compound & symmetry & system & method & remark & result & measured \\
\hline
OsPAs & Pmn2$_{1}$ & at 2 GPa & HSEsol & - & calculated minimum vertical band gap 1.714 eV & - \\
Y$_{2}$AlGaN$_{4}$ & R3m & - & HSE06 & - & calculated minimum vertical band gap 2.147 eV & - \\
SnPbS$_{4}$ & P3m1 & - & HSE06 & - & calculated bandgap energy 1.25 eV & - \\
Cd2Al3GaS8 & C2 & +3% biaxial strain in the (010) plane & r2SCAN & - & V/N 23.2 Å³ per atom & - \\
CoAg & P4/nmm & - & MACE-MPA-0 (machine-learned potential) & - & enthalpy of formation 0.22 eV atom⁻¹ & - \\
Bi$_{2}$TiWO$_{8}$ & C2 & - & HSE06 & - & calculated minimum vertical band gap 3.101 eV & - \\
YAgSTe & Pmm2 & - & r2SCAN & - & harmonic mean of the directional hole effective masses 0.648 m₀ & - \\
VMoS4 & - & sheet, on the lattice of WMoS4 & PBEsol & - & electronic density of states near the Fermi level (within about 0.2 eV) 0.408 states/eV per atom; spin polarization ratio near the Fermi energy 14.96 %; max. atomic spin moment m$_{s}$ 0.542 μB & - \\
Mo2VReS8 & P-6m2 & -2% biaxial strain in the (0001) plane & PBE+D3(BJ) & - & net magnetic moment μ 0.04 μ_B/atom & - \\
InGa$_{2}$AlO$_{6}$ & R3 & +1% biaxial strain in the (0001) plane & MACE-MPA-0 (machine-learned potential) & - & strain energy E$_{s}$ 2.687 meV atom⁻¹; ⟨σ$_{∥}$⟩ (tension positive) 4.063 GPa & - \\
CsCl-type iron monoaluminide & - & +1.2% biaxial strain in the (001) plane & LDA & - & net magnetic moment μ 0.35 μ_B/atom & - \\
NaMgF3 & Pnma & +1.5% biaxial strain in the (001) plane & r2SCAN & - & unit cell dimension a 5.561 Å; b-axis lattice constant 7.735 Å; lattice parameter c 5.262 Å; mass density 3.060 g cm⁻³; mean NN distance 2.046 Å; shortest bond length from Mg to its first coordination sphere 1.983 Å & NaMgF3 (Pnma): a = 5.484, b = 7.651, c = 5.345 Å (200 K, diffraction, on the paper's own axes); unstrained NaMgF3 (orthorhombic perovskite (neighborite), Pnma): density 3.06 g/cm³ \\
HfTa$_{2}$NbN$_{4}$ & P$\bar{6}$m2 & P-6m2 order with 40% unlike pairs & PBEsol & - & mass density 13.45 g cm⁻³; mean NN distance 2.195 Å & - \\
WMoO4 & Cm & at 1.5 GPa & PBE0@PBE & - & calculated bandgap energy 2.22 eV & - \\
MgCd$_{2}$ZnSe$_{4}$ & P3m1 & - & HSE06@PBE & - & calculated bandgap energy 1.92 eV & - \\
MnAs & Pnma & - & PBE & - & electronic density of states near the Fermi level (within about 0.2 eV) 0.548 states/eV per atom; spin polarization ratio near the Fermi energy -40.73 %; max. atomic spin moment m$_{s}$ 1.696 μB & MnAs (NiAs type, P63/mmc): ordered moment 3.4 μB (for Mn) \\
layered perovskite K$_{2}$La$_{2}$Ti$_{3}$O$_{10}$ & - & +1.6% biaxial strain in the (110) plane, other dimensions held & MACE-MPA-0 (machine-learned potential) & - & strain energy E$_{s}$ 4.318 meV atom⁻¹; ⟨σ$_{∥}$⟩ (tension positive) 2.998 GPa & - \\
Ge$_{4}$SSe$_{2}$Te & Pm & +1% biaxial strain in the (001) plane & PBE0@PBE & - & calculated bandgap energy 1.81 eV & - \\
Ta2NbSe2Te4 & Cm & - & optB88-vdW & - & enthalpy of formation -0.52 eV atom⁻¹ & - \\
ZrO2 & P42/nmc & -3.6% biaxial strain in the (001) plane & rigid-ion Morse (force field) & doubtful; without LO-TO splitting & ω$_{max}$(Γ) 825 cm-1 & unstrained ZrO2 (tetragonal, P42/nmc): highest zone-centre phonon 648 cm⁻¹ (powder, Raman spectroscopy) \\
TiMoCoNi & F$\bar{4}$3m & - & EAM (force field) & - & incompressibility 141 GPa & - \\
LaYTa$_{2}$O$_{8}$ & P2 & - & SevenNet-l3i5 (machine-learned potential) & - & lowest q = 0 optical phonon frequency ν$_{opt}$ (minus sign if imaginary) 94.97 cm-1 & - \\
PbHg$_{4}$S$_{5}$ & Imm2 & +2% biaxial strain in the (100) plane, other dimensions held & PBE & - & harmonic mean of the directional hole effective masses 1.597 m₀; strain energy E$_{s}$ 6.856 meV atom⁻¹; ⟨σ$_{∥}$⟩ (tension positive) 1.828 GPa & - \\
Mg$_{5}$Zn$_{3}$O$_{8}$ & R3m & -1.5% biaxial strain in the (0001) plane & PBEsol & - & unit cell dimension a 2.952 Å; lattice parameter c 59.03 Å; mass density 4.984 g cm⁻³; mean NN distance 2.095 Å; shortest bond length from Mg to its first coordination sphere 2.081 Å; maximum distance from Mg to its first-shell neighbors 2.097 Å & - \\